{"compound": "tetragonal Sn2ZrPbO6", "space_group": "P4mm, tetragonal", "system": "at 7.5 GPa", "method": "mTASK", "theoretical minimum direct band gap [eV]": 3.604}
{"compound": "trigonal CdHgZn4Se6", "space_group": "P3m1, trigonal", "method": "LDA", "theoretical minimum direct band gap [eV]": 0.218}
{"compound": "X2-Y2SiO5", "space_group": "C2/c, monoclinic", "system": "-2% biaxial strain in the (001) plane", "method": "r²SCANh", "theoretical minimum direct band gap [eV]": 6.402, "measured": "unstrained Y2SiO5 (C2/c): optical gap 6.69 eV (8 K)"}
{"compound": "cubic TiCoP", "space_group": "F-43m, cubic", "method": "SCAN", "theoretical minimum direct band gap [eV]": 2.496}